Calculated properties

* tetragonal RuSn₂ (I4/mcm), (100) plane strained biaxially by -1.6%: r²SCAN (remark: without LO-TO splitting) highest Γ-point phonon frequency 243 1/cm
* cubic Zn₂Si (Fm-3m): HSE06 (remark: without LO-TO splitting) highest Γ-point phonon frequency 231 1/cm
* Cu2SiS2Te (Imm2), at 16 GPa: r²SCAN (remark: without LO-TO splitting) highest Γ-point phonon frequency 610 1/cm
* tetragonal Ti₄WRu₃ (P4/mmm), with the lattice vectors of Ti₄WCo₃: HSE06 (remark: without LO-TO splitting) highest Γ-point phonon frequency 434 1/cm
* tetragonal MnFeZn₄ (P4/mmm), uniaxial strain ∥ [100]: -0.8%: PBEsol (remark: without LO-TO splitting) highest Γ-point phonon frequency 253 1/cm
* tetragonal Ba₂Ag₂SeTeCl₂ (P4mm): HISS+SOC (remark: without LO-TO splitting) highest Γ-point phonon frequency 221 1/cm
* tetragonal Ba₂InO₃Cl (P4/nmm): PBEsol (remark: without LO-TO splitting) highest Γ-point phonon frequency 567 1/cm
* Mn3Rh (Pm-3m), +2.25% biaxial strain in the (001) plane, other dimensions held: MACE-MPA-0 (machine-learned potential) (remark: without LO-TO splitting) highest Γ-point phonon frequency 177 1/cm
* B1 indium nitride, uniaxial strain ∥ [110]: -1.5%: optB88-vdW (remark: without LO-TO splitting) highest Γ-point phonon frequency 280 1/cm [expt.: InN (F-43m): highest zone-centre phonon = 457 cm⁻¹ (film, Raman scattering)]
* tetragonal B₂NAs (P-4m2): PBEsol (remark: without LO-TO splitting) highest Γ-point phonon frequency 835 1/cm
* CoAl7 (Fm-3m), on the lattice of CoPd7: PET-OMat-S (machine-learned potential) (remark: without LO-TO splitting) highest Γ-point phonon frequency 393 1/cm
* trigonal Cs₂TiCl₆ (cesium hexachlorotitanate) (P-3m1): r²SCAN (remark: without LO-TO splitting) highest Γ-point phonon frequency 318 1/cm
* epsilon-dititanium nitride (P4₂/mnm), (110) plane strained biaxially by -1%: MACE-MPA-0 (machine-learned potential) (remark: without LO-TO splitting) highest Γ-point phonon frequency 585 1/cm
* orthorhombic La₂NiCu (Amm2), with the lattice vectors of La₂PdCu: r²SCAN (remark: without LO-TO splitting) highest Γ-point phonon frequency 125 1/cm
* cubic TiCu₂Al (Fm-3m), uniaxial strain ∥ [110]: -3%: r²SCAN (remark: without LO-TO splitting) highest Γ-point phonon frequency 324 1/cm
* trigonal Mg₂Al₂Se₃Te₂ (P-3m1): vdW-DF3-opt2 (remark: without LO-TO splitting) highest Γ-point phonon frequency 452 1/cm